Calculated properties

SevenNet-l3i5 (machine-learned potential) gives TiB (Pnma) (+4.5% uniaxial strain along [100], other dimensions held) an elastic strain energy of 22.34 meV per atom and a σ_uniaxial (tensile > 0) of 14.35 GPa.

HSE predicts that monoclinic ScMnCl5 (C2/c, monoclinic) (up-up-down-down spin configuration) has a total magnetic moment per atom of 0.0 μB/atom.

HSE gives hexagonal HfPd2Al (P63/mmc, hexagonal) a density of electronic states g(E) within roughly 0.2 eV on either side of the Fermi level of 0.393 states/eV per atom.

r²SCAN predicts that Nb4Ga2BC (P312) has a mass density of 7.511 g/cm³, an average nearest-neighbor distance of 2.352 angstrom, a unit-cell parameter a of 5.482 angstrom and a c lattice constant of 13.61 angstrom.

LAK predicts that cubic AgZn5 (F-43m, cubic) (remark: doubtful: it includes the strain energy of another functional's geometry) has an E_form of 0.1 eV per atom.

r2SCAN+D4 gives triclinic C2H8ClN5O (P-1, triclinic) (under uniaxial strain of -1.5% in the [001] direction) (remark: doubtful) an effective mass of electrons of 4.52 m_e.

MS1 gives orthorhombic MgY2O4 (Cmce, orthorhombic) a V/N of 12 Å^3/atom.

GGA-PBEsol predicts that trigonal NbMoCN (P3m1, trigonal) has a V/N of 11 Å^3/atom.

r²SCAN gives AgBiS (P1) (at 8 GPa) a calculated band gap of 0.0 eV.

CHGNet 0.3.0 (machine-learned potential) gives β1-Cu3Al (Fm-3m, cubic) (under uniaxial strain of -0.5% in the [111] direction) a V/N of 12 Å^3/atom.

GGA-PBEsol predicts that SrPtBr6 (R-3) has a c33 of 42.24 GPa, a c44 of 11.55 GPa, a Poisson's ratio (Voigt–Reuss–Hill average) of 0.343, a polycrystalline P-wave velocity of 2.640 km s⁻¹, an isotropic aggregate VS of 1.290 km s⁻¹ and a Debye temperature (elastic) of 139.4 K.

r²SCAN gives Pd2BiTe (P-6m2) (+2.4% uniaxial strain along [1-100]) a mean strain normal to the load axis of -0.948 %.

HSE gives tetragonal CsNaBr2 (P4/nmm, tetragonal) a unit-cell parameter a of 5.456 angstrom, a c lattice constant of 10.62 angstrom, a mass density of 3.318 g/cm³, an average nearest-neighbor distance of 3.013 angstrom, a minimum distance from Na to its nearest neighbors of 2.795 angstrom and a longest Na bond length in the first coordination shell of 2.879 angstrom.

GGA-PBEsol predicts that orthorhombic Pb4BiSbBr2 (Imma, orthorhombic) has a V/N of 33 Å^3/atom.

rev-vdW-DF2+U gives CrBrI2 (Amm2) (remark: not the ground state) a total magnetic moment per atom of 0.8 μB/atom.

GGA-PBEsol predicts that triclinic Cs2Cu2ZrTe4 (P1, triclinic) has a ΔE relative to the C222 ordered structure (100% unlike pairs) of 115.3 meV per atom.

HSE gives tetragonal triiron boride (I-42m, tetragonal) (ε_biax = -1.2% in the (100) plane) (remark: doubtful) an elastic strain energy of 2.070 meV per atom and an average in-plane stress (tensile positive) of -2.500 GPa.

LDA gives 3R-GaAgO2 a V/N of 12 Å^3/atom. In experiments on GaAgO2 (Pna21), the volume is 13.59 Å³/atom (293 K, diffraction).

HSE12s gives trigonal dimagnesium silicate (P-3m1, trigonal) (under uniaxial strain of -1.5% in the [1-100] direction) a calculated minimum direct energy gap of 7.114 eV and a median optical transition energy E_med of 14.88 eV. In the lab, unstrained Mg2SiO4 (forsterite, Pnma) shows a band gap of 8.8 eV (298 K, approximate value).

r2SCAN+D3(BJ) gives monoclinic C3H5N5 (P21/c, monoclinic) (at 1 GPa) a longest H bond length in the first coordination shell of 1.090 angstrom and a volumetric strain of -6.102 %.

MACE-MPA-0 (machine-learned potential) predicts that hexagonal Zn4InAlO7 (P63/mmc, hexagonal) (under uniaxial strain of -0.8% in the [1-100] direction) has an elastic strain energy of 0.331 meV per atom and a σ_uniaxial (tensile > 0) of -1.104 GPa.

r²SCAN predicts that Cu2InGa4 (C2/m) (+1.5% biaxial strain in the (100) plane) has a density of electronic states g(E) within roughly 0.2 eV on either side of the Fermi level of 0.314 states/eV per atom and an average in-plane stress (tensile positive) of 1.723 GPa.

GGA-PBEsol predicts that rhombohedral Hg3Mg2Te5 (R-3m, rhombohedral) has an E_form of -0.3 eV per atom.

GGA-PBEsol predicts that trigonal diiron silicide (P-3m1, trigonal) (ε_biax = -0.5% in the (0001) plane) has a total magnetic moment per atom of 0.7 μB/atom.

HSE12 gives trigonal K2BaMnV2O8 (P-3m1, trigonal) (ε_biax = -1% in the (11-20) plane) a calculated band gap of 4.4 eV.

r²SCAN predicts that orthorhombic CdHg2S2Se (Cmc21, orthorhombic) has a V/N of 27 Å^3/atom.

EV93 predicts that monoclinic La6GeTe3S2 (C2/m, monoclinic) (under uniaxial strain of +2.4% in the [010] direction) has a density of electronic states g(E) within roughly 0.4 eV on either side of the Fermi level of 0.521 states/eV per atom.

SCAN+rVV10 predicts that rhombohedral americium monophosphide (R-3m, rhombohedral) (remark: not the ground state; doubtful: it includes the strain energy of another functional's geometry) has an E_form of -1.3 eV per atom.

AM05 gives tetragonal Zr2CrAg (P4/mmm, tetragonal) (remark: doubtful: it includes the strain energy of another functional's geometry) an E_form of 0.0 eV per atom.

r²SCAN gives tetragonal Y2Pd2O5 (P42/m, tetragonal) an E_form of -2.4 eV per atom.

GGA-PBEsol gives orthorhombic CaMn2NP (Cmcm, orthorhombic) a density of electronic states g(E) within roughly 0.2 eV on either side of the Fermi level of 0.660 states/eV per atom, a spin polarization near the Fermi level of -19.13 %, a largest local magnetic moment (spin contribution) of 0.992 Bohr magnetons, a MCA energy (positive for easy-axis anisotropy) of -0.016 meV per atom, a K_MCA (> 0 for an easy axis) of -0.204 MJ/m³ and a mL (most magnetic element) of 0.025 Bohr magnetons.

HSE06+D3 gives rhombohedral In3GaSe4 (R3m, rhombohedral) a V/N of 29 Å^3/atom.